Al5Sb3Se3 (#25) by PBE0 → computed band gap 2.10 eV
Zr3STe3Se2 (P1) by HSE06+D3(BJ) → computed band gap 0.00 eV
AlIn2P2As (#119), on the lattice of Ga2AlP2As by HSE → computed band gap 1.85 eV
AgSbO2 (#62) by DD-r2SCANH → computed band gap 2.38 eV
BeLiVO4 (I-4), +2.25% biaxial strain in the (100) plane by GGA-PBEsol → computed band gap 3.59 eV
Co5Ti (#189) by AM05 (remark: doubtful) → computed band gap 0.00 eV
Cd3InZn (#8), on the lattice of ZnInGa3 by r²SCAN → computed band gap 0.00 eV
ScAlNAs (R3m) by HISS (remark: doubtful) → computed band gap 0.24 eV
NaKSb2O4 (#5) by HSE → computed band gap 2.99 eV
ZnSrO2 (#166) by r2SCAN+D4 → computed band gap 2.83 eV; vs measured: ZnSrO2 (Pnma): band gap = 3.95 eV (nanostructure, optical absorption edge)
HfMoPtS6 (P3m1) by rVV10 → computed band gap 0.00 eV
Zn2Be2MgSe5 (#160) by HSE → computed band gap 3.11 eV
Zn3CoN (P4/mmm), +1% uniaxial strain along [001] by GGA-PBEsol → computed band gap 0.00 eV
FeGa2S4 (P-42m), on the lattice of FeGa2Se4 by r²SCAN → computed band gap 0.31 eV
RuYLa2Ca (#123) by r²SCAN → computed band gap 0.00 eV
BeCaBaSb2 (#36) by GGA-PBEsol (remark: doubtful: the gap is so narrow that the bands may be crossed or inverted) → computed band gap 0.06 eV
Mg4Se3Te (#8) by TPSS → computed band gap 2.28 eV
MnAuS2 (#166), on the lattice of AuCoS2 by HSE (remark: doubtful: the cells may be in different spin or electronic states, so their differences needn't come from the stated change) → computed band gap 1.38 eV
CaO4Br2 (#68) by BLYP+D3(BJ) → computed band gap 1.67 eV
Au2RuZr (#123) by r²SCAN → computed band gap 0.00 eV
CdThNAs (#166), -0.75% uniaxial strain along [11-20] by r²SCAN → computed band gap 0.73 eV
ZnFe7N2 (I4/mmm) by HSE → computed band gap 0.00 eV
alpha-SnSe, +4.5% shear strain between [010] and [100] by HSE → computed band gap 1.05 eV; vs measured: SnSe (Pnma): band gap = 0.92 eV (single crystal, grown by chemical vapour transport)
Co2MgCa2 (#71) by GGA-PBEsol → computed band gap 0.00 eV